Task: estimate the r2SCAN+U result for MgMn2O4 [Pbcm].
Answer: heat of formation -2.3 eV atom⁻¹

Q: What does r²SCAN give for BaBi3O4SeI [Pmn21]?
A: The heat of formation is -1.5 eV atom⁻¹.

Q: What does GGA-PBEsol give for LiCuSi [Pnma]?
A: The heat of formation is -0.2 eV atom⁻¹.

Q: What does vdW-DF-cx give for YGaC [C2/m] (no spin)?
A: The density is 6.00 g/cm3 and the electronic DOS g(EF) is 0.157 per eV per atom.

Q: What does r2SCAN+rVV10 give for BaPdC2 (barium palladium carbide) [P4_1]?
A: The heat of formation is -0.2 eV atom⁻¹.

Q: What does r²SCAN give for a (10-1)-oriented surface of K3Pb5ThF17 (potassium lead thorium fluoride) [P1]?
A: The surface energy per unit area is 0.3 J/m².

Q: What does r²SCAN give for Ag4Pd4Au2Po4Te7 [C2/m]?
A: The density is 9.52 g/cm3, the energy above the convex hull of competing phases is 93 meV atom⁻¹, the cohesive energy is 2.94 eV atom⁻¹ and the electronic DOS g(EF) is 0.58 per eV per atom.

Q: What does r²SCAN give for ZrN [P63/mmc] (spin-orbit: if heavy)?
A: The 300 K resistivity of 8-nm-wide square nanowires from r2SCAN, corrected for spin-orbit interaction where applicable is 35.8 μΩ-cm.

Task: estimate the r²SCAN result for the (01-18) surface of TiV2N3 [R-3m].
Answer: vacuum work function 3.4 eV

Task: estimate the phonons at Γ and the response to a field (r2SCAN) result for thallium gallium telluride [I4/mcm] (temperature: 600, bands: hse06, carriers: electrons, doping: 19).
Answer: static dielectric constant used in AMSET 34.8 and effective phonon energy for polar optical scattering 8 meV

Task: estimate the r²SCAN result for Cu4Be3Zn intermetallic [P4/mmm].
Answer: net spin moment 0.0 μB/atom

Q: What does r²SCAN give for Zn2Pt2SnO8 (zinc platinum tin oxide) [P-1] (without spin polarization)?
A: The calculated band-gap energy is 2.1 eV.

Task: estimate the r²SCAN result for PON [Cc].
Answer: heat of formation -1.3 eV atom⁻¹
As measured, PON (alloy, I-42d) has a formation enthalpy of -371.7 kJ/mol (298 K, high-temperature solution calorimetry in sodium molybdate melt).

Task: estimate the r2SCAN+rVV10 result for Ga8Bi3Sb5 (gallium bismuth antimonide) [Pm].
Answer: rigidity modulus 31 GPa and Young modulus 77 GPa

Q: What does r2SCAN+rVV10 give for Ag2SiS3 [Cmc2_1]?
A: The net spin moment is 0.0 μB/atom.

Task: estimate the r²SCAN result for a (11-21)-oriented surface of RbAg2Au3 intermetallic [P6/mmm].
Answer: vacuum work function 3.5 eV

Q: What does r²SCAN give for PdIr3O8 (palladium iridium oxide) [Cmmm]?
A: The V/N is 11 Å^3/atom.

Task: estimate the HSE06+D3 result for hexagonal osmium diboride.
Answer: density 13.45 g/cm3 and energy above the convex hull of competing phases 19 meV atom⁻¹
When OsB2 (orthorhombic, Pmmn) is measured, the density is 12.83 g/cm³ (theoretical density).

Task: estimate the r2SCAN, for one domain at 0 K result for MgGaTiN3 (magnesium gallium titanium nitride) [Cc].
Answer: abs(d33) 12.5 pC/N

Q: What does r2SCAN+rVV10 give for WMoSe4 (tungsten molybdenum selenide) [P-6m2]?
A: The heat of formation is -0.7 eV atom⁻¹.

Task: estimate the r²SCAN result for V3B2 (vanadium boride) [P4/mbm].
Answer: Fermi velocity (RMS average) 4.42 10⁵ m/s, ħω_p,a 3.65 eV, ωp (E ∥ b) 3.65 eV and c-axis plasma energy ħω_p 4.66 eV

Q: What does HSE06 with spin-orbit coupling where it matters, at 300 K give for InSbS3 [Pnma] (carriers: electrons)?
A: The conduction-band DOS effective mass from HSE06 is 0.99 m₀.

Task: estimate the r²SCAN result for Tb2Sc3S7 (terbium scandium sulfide) [C2/m].
Answer: smallest principal value of the plasma frequency tensor 0.78 eV, largest principal plasma frequency 3.21 eV, Fermi velocity (RMS average) 5.36 10⁵ m/s, ρλ figure of merit 61.4 10⁻¹⁶ Ω m², ρ × λ (best axis) 26.9 10⁻¹⁶ Ω m² and resistivity times electron mean free path along the axis where the product is largest 409.2 10⁻¹⁶ Ω m²

Q: What does HSE give for Cs2PtTe4Se12 [P-4b2]?
A: The calculated smallest direct gap is 1.16 eV.

Q: What does r²SCAN give for V3NiB5 (vanadium nickel boride) [Cmcm]?
A: The energy above the convex hull of competing phases is 33 meV atom⁻¹ and the electronic DOS g(EF) is 0.43 per eV per atom.

Q: What does HSE give for SrLaTa2O3N3 [Pmc21]?
A: The net spin moment is 0.0 μB/atom.

Task: estimate the HSE result for KZnCrO4F [P-1].
Answer: calculated band-gap energy 3.9 eV

Task: estimate the r²SCAN result for a (100)-oriented surface of MnRuSn intermetallic [Pnma].
Answer: surface energy per unit area 1.2 J/m²

Task: estimate the HSE result for Ba2GaNbO6 (barium gallium niobium oxide) [Fm-3m].
Answer: calculated smallest direct gap 4.83 eV

Task: estimate the r²SCAN result for the (103) surface of CuZn2AlS4 [I-4].
Answer: surface energy per unit area 0.7 J/m²

Task: estimate the r²SCAN result for rhodium germanide [Pnma] (spin-orbit: if heavy).
Answer: logarithmic moment ω_log of the Eliashberg spectral function at the r2SCAN level, after any spin-orbit correction 11.2 meV, defect-free London length λL calculated with r2SCAN, including the spin-orbit correction if any 60 nm, intrinsic coherence length ξ0 (r²SCAN, SOC-corrected where applicable) 184 nm, relative spread of the superconducting gap over the Fermi surface (r2SCAN, with any SOC correction) 69 % and λ × mean-squared phonon energy from r2SCAN (SOC correction included, if any) 152 meV²

Task: estimate the r²SCAN result for SnAs3 (tin arsenide) [Pnnm].
Answer: V/N 28 Å^3/atom